First-principles data

strontium zirconium lead oxide (Sr2ZrPbO6) in R3, no. 146 by SevenNet-0 (machine-learned potential) -> volume 15 Å³ per atom
In4AlP4Sb in Imm2, no. 44, +3% isotropic strain within the (001) plane by GFN1-xTB (tight binding) -> volume 27 Å³ per atom
strontium iridium rhodium oxide (SrIrRhO6) in P-31m, no. 162 by DFT (PBEsol) -> volume 14 Å³ per atom
yttrium manganese tin silicide (YMn2SnSi) in I4mm, no. 107, -1% [110] uniaxial strain by DFT (r2SCAN) -> calculated band gap 0.0 eV
Cs4CdSc2Cl12 in R-3m by MS0 -> energy of formation -2.1 eV per atom
C14H12F12I2N2 in P-1, no. 2, P = 4 GPa by rVV10 -> calculated smallest direct gap 3.510 eV
C8H6Te2 in P21/c, no. 14 by rVV10 (remark: doubtful) -> mean electron mass 1.94 electron masses
ScICl in P1 by rev-vdW-DF2 (remark: doubtful: the average over energy may be far from the value at the Fermi level itself, and can even change the other way) -> density of states within about 0.4 eV of the Fermi level 0.703 states/eV per atom
K2PdSe2 in Cmc21 by DFT (r2SCAN) -> density 4.069 g/cm³, mean distance to the nearest neighbour 2.818 Å, lattice constant a 3.782 Å, lattice constant b 11.99 Å, lattice constant c 12.34 Å, mean distance from the Se site to its 2 nearest neighbours 2.499 Å
K2FeSe2 in Ibam by r²SCAN+rVV10 -> largest spin moment on one atom 3.428 μB
C12H10Cl2ZnN2O4 in P-1, no. 2 by GW (G₀W₀@r²SCAN) -> calculated band gap 5.2 eV
InMgTiCl6 in P312 by PBEsol+DMFT -> largest lasting moment of a d shell in the paramagnet 0.998 μB, largest instantaneous moment of a d shell 1.395 μB
W-Co-Ru-Pt compound W5CoRu5Pt in Imm2, no. 44 by SevenNet-l3i5 (machine-learned potential) -> volume 15 Å³ per atom
Nb-Ru-Co-Pt compound NbRuCoPt in Pmmm, no. 47 by DFT (r2SCAN) -> volume 14 Å³ per atom
Ti-Co-Al compound Ti5Co4Al in P4/mmm, no. 123, -1% isotropic strain within the (110) plane by PET-OMat-S (machine-learned potential) -> volume 14 Å³ per atom
ZrTeSe in P1, no. 1, P1 configuration, 67% heteroatomic pairs by BLYP -> density of states within about 0.4 eV of the Fermi level 0.325 states/eV per atom
cobalt nitride (Co4N3) in I4/mmm, no. 139 by PBEsol+DMFT -> largest lasting moment of a d shell in the paramagnet 0.413 μB, largest instantaneous moment of a d shell 1.571 μB, mass enhancement of the quasiparticles 1.603
magnesium zirconium lead oxide (Mg2ZrPbO6) in R3, no. 146, +3% isotropic strain within the (0001) plane by DFT (PBEsol) -> mean electron mass 0.47 electron masses
thallium aluminum fluoride (TlAlF6) in R-3, no. 148 by SevenNet-0 (machine-learned potential) -> bulk modulus 27 GPa
Ru2CuNiAl4 in P4mm by hybrid DFT (HSE06) -> density of states within about 0.2 eV of the Fermi level 0.241 states/eV per atom, shear modulus (Hill average) 100.8 GPa, Young's modulus (Hill average) 253.5 GPa, elastic constant C11 293.3 GPa, elastic constant C12 131.0 GPa, elastic constant C13 101.6 GPa
Mo-Mg compound MoMg6 in Fm-3m, no. 225 by PET-OMat-S (machine-learned potential) -> longitudinal speed of sound in a polycrystal 5.794 km/s, transverse speed of sound in a polycrystal 3.481 km/s, elastic Debye temperature 409.1 K
Nb-Mo compound Nb2Mo5 in C2/m, no. 12 by MACE-MPA-0 (machine-learned potential) -> bulk modulus 288 GPa
Sn2Hg3Se2Te3 in C2/m by DFT (PBEsol) -> density of states within about 0.2 eV of the Fermi level 0.308 states/eV per atom
strontium gold germanide (SrAuGe2) in Cmcm, no. 63, -1% isotropic strain within the (001) plane by DFT (r2SCAN) -> lattice constant a 4.542 Å, lattice constant b 18.32 Å, lattice constant c 4.394 Å, density 7.810 g/cm³, mean distance to the nearest neighbour 2.767 Å, shortest distance from Ge to its first shell of neighbours 2.527 Å
manganese iron germanide (MnFe6Ge6) in P6/mmm, no. 191, -1% [11-20] uniaxial strain by DFT (r2SCAN) -> net moment 1.3 μB per atom
cadmium metagermanate in R-3c, no. 167 by SevenNet-l3i5 (machine-learned potential) -> energy of formation -1.3 eV per atom
Nb2CS2 in R-3m, -1.6% uniaxial strain along [11-20] by rev-vdW-DF2 -> volume 16 Å³ per atom [measured: unstrained Nb2CS2 (R-3m): volume = 15.76 Å³/atom (diffraction)]
ε-iron monosilicide in P213, no. 198, P = 8 GPa by DFT (PBEsol) -> volume 10 Å³ per atom
Hf-Ti-Nb-Sn compound HfTiNbSn in P4mm, no. 99, +0.8% isotropic strain within the (001) plane by PBEsol+SOC -> volume 19 Å³ per atom
Pd-Tl compound Pd4Tl3 in R-3, no. 148 by BEEF-vdW -> density of states within about 0.4 eV of the Fermi level 0.415 states/eV per atom
NaBrF2 in R-3m, -3.6% biaxial strain in the (0001) plane by rMS-RPBEl -> calculated band gap 2.2 eV
lutetium gallium aluminum phosphide (LuGa2Al4P7) in Imm2, no. 44, P = 2 GPa by hybrid DFT (HSE06) -> calculated smallest direct gap 1.966 eV